DFT results

Calculations on a neutral As interstitial in Ga3AlN2As2 (P3m1) (32-atom cell, from the pure elements) with GGA-PBE yield a formation energy of 2.27 eV.

With PBE+D4, we obtain for O_i (q = 0) in trigonal InGa3S4 (P3m1) (cell size N_atoms = 32) a calculated width of the largest electronic gap close to E_F of 1.330 eV and a calculated highest occupied to lowest unoccupied eigenvalue gap of 1.330 eV.

Calculations on the (11-20) facet of trigonal Al3PAsSb (P3m1) (8.2 Å thick film) with PBE+D3(BJ) yield a calculated VBM–CBM gap of 0.84 eV.

Measurements on ZrN (Fm-3m) find a = 4.577 Å (fcc) and a density of 7.32 g/cm³ (cubic, 293 K). Calculations on rock-salt ZrN (Fm-3m) with GGA-PBE yield a lattice parameter along the a axis of 4.601 Å, a volumetric mass density of 7.177 g/cm³, an average nearest-neighbor distance of 2.300 Å and a mean Zr–neighbor distance (6 nearest neighbors) of 2.300 Å.

With HSE06@PBE, we obtain for the (0001) surface of SiGe (P63/mmc) (6.4 Å film, hydrogen-capped) an electron affinity (EA) of 3.00 eV.

With GGA-PBEsol, we obtain for orthorhombic ZrTiO4 (Pmc21) an atomic volume of 18.5 Å³/atom.

With GGA-PBE, we obtain for the (11-20) facet of hexagonal MoTiC2 (P-6m2) (5.4 Å thick film) (remark: doubtful: the cells may differ in a second way, such as a distortion that only some of them made, so their differences needn't come from the stated change) a workfunction of 4.29 eV.

With DFT-LDA, we obtain for S substituting for Br in a sheet of MoAsBr (1 in 12) (remark: doubtful) a net μ_spin per cell of 0.000 μ_B and a maximum spin magnetic moment on a single atom of 0.000 μ_B.

Calculations on the (11-20) surface of CoAl3 (R-3m) (7.0 Å film) with GGA-PBEsol yield a DOS near E_F (about ±0.2 eV) of 0.701 states/eV per atom, a degree of spin polarisation around E_F of -35.41 % and a maximum spin magnetic moment on a single atom of 1.177 μ_B.

With GGA-PBEsol, we obtain for simple cubic Ge (Pm-3m) a lattice parameter along the a axis of 2.667 Å.

Experimentally, CsMnP (P4/nmm) has an ordered moment of 3.55 μB (for Mn, at 5 K, by neutron diffraction, on a powder). With DFT-LDA, we obtain for tetragonal CsMnP (P4/nmm) a DOS near E_F (about ±0.2 eV) of 0.966 states/eV per atom, a degree of spin polarisation around E_F of -53.21 % and a maximum spin magnetic moment on a single atom of 1.527 μ_B.

In the lab, bulk SnTe (NaCl type, Fm-3m) shows a band gap of 0.3 eV. With DFT-LDA, we obtain for the (001) surface of rock-salt SnTe (Fm-3m) (15.7 Å film) a calculated minimum direct energy gap of 0.263 eV.

Calculations on the (311) facet of cubic ThB6 (Pm-3m) (3.7 Å thick film) with r2SCAN+D4 yield a DOS near E_F (about ±0.2 eV) of 0.386 states/eV per atom.

With r2SCAN+D3(BJ), we obtain for a sheet of 4H-NbSe2 (P-6m2) (layer count 4) a DOS near E_F (about ±0.2 eV) of 0.899 states/eV per atom.

Calculations on monoclinic InGaScN3 (P21) with DFT-LDA yield a direction-averaged hole mass m_h (harmonic mean) of 3.543 m_0.

Calculations on rhombohedral BaPbS2 (R-3m) with GLLB-SC yield a CBM effective mass of 0.34 m_0.

With PBE+D3(BJ), we obtain for a neutral Al vacancy (site 1 of 3) in Al3BP4 (Cm) (32-atom cell) (remark: doubtful: the cell, or its vacuum, may be too small for this result) a net μ_spin per cell of 0.972 μ_B and a maximum spin magnetic moment on a single atom of 0.329 μ_B.

With GGA-PBEsol, we obtain for Vac_Si (q = 0) in orthorhombic NiSi (Pmmn) (32-atom supercell, Si-rich conditions) a formation energy of 1.48 eV.

Measurements on CdO (Fm-3m) find a mean surface energy of 0.5 J/m² (rough surface enthalpy from heat of dissolution of powder, heat of solution calorimetry). With r²SCAN, we obtain for the (110) facet of zinc-blende CdO (10.8 Å thick film) (remark: doubtful: it includes the strain energy of another functional's geometry) a surface energy per unit area of 0.93 J m-2.

With GGA-PBE, we obtain for the (100) facet of D022-TiGa3 (5.7 Å thick film) a surface energy per unit area of 1.41 J m-2.

With HSE, we obtain for the (110) facet of orthorhombic Cs2Ga2Br3Cl3 (Fmm2) (11.3 Å thick film) an electron affinity (EA) of 4.41 eV.

Calculations on monoclinic In2GaAlSb4 (Pm) with GGA-PBEsol yield a calculated highest occupied to lowest unoccupied eigenvalue gap of 0.058 eV.

With HSE06@PBE, we obtain for Al3InSb4 (P-43m) a calculated width of the largest electronic gap close to E_F of 1.506 eV and a calculated highest occupied to lowest unoccupied eigenvalue gap of 1.506 eV.

Calculations on Vac_Ga (q = 0) in B20 PtGa (cell size N_atoms = 32) with r²SCAN (remark: doubtful) yield a DOS near E_F (about ±0.4 eV) of 0.348 states/eV per atom.

Calculations on Cd_S (q = 0) in rhombohedral CdBe3SSe3 (R3m) (pure-element reservoirs, 32-atom supercell) with MACE-MPA-0 (machine-learned potential) yield a formation energy of 3.75 eV.

In the lab, WMoS4 (alloy, P63/mmc) shows a band gap of 2.2 eV (1 layer, 300 K, scanning tunnelling spectroscopy). Calculations on a sheet of monoclinic WMoS4 (C2/m) (layer count 2) with GGA-PBE yield a calculated VBM–CBM gap of 1.25 eV.

With GGA-PBEsol, we obtain for the (100) facet of orthorhombic YCrO3 (11.1 Å thick film) (remark: not the ground state) an average nearest-neighbor distance of 1.985 Å, a height difference between the highest and lowest nuclei in the film of 10.05 Å and a shortest interatomic distance of 1.864 Å.

Calculations on a neutral H interstitial in W4Ge3Si5 (Cm) (36-atom cell, from the pure elements) with PET-OMAD-S (machine-learned potential) yield a formation energy of 1.00 eV.

Calculations on Si4C3Ge (Amm2) with r²SCAN yield a lattice parameter along the a axis of 3.206 Å, a lattice parameter b of 6.661 Å and a cell length c of 9.442 Å.

With vdW-DF2, we obtain for a sheet of trigonal LaGaTe3 (P3m1) (1L) an energy of cleavage of 0.30 J m-2.

With PW91, we obtain for the (11-20) facet of rhombohedral Si2CGe (R3m) (8.8 Å thick film) a workfunction of 4.63 eV.

With DFT-LDA, we obtain for the (010) facet of orthorhombic WMoGeSi3 (Amm2) (9.1 Å thick film) a DOS near E_F (about ±0.2 eV) of 0.529 states/eV per atom.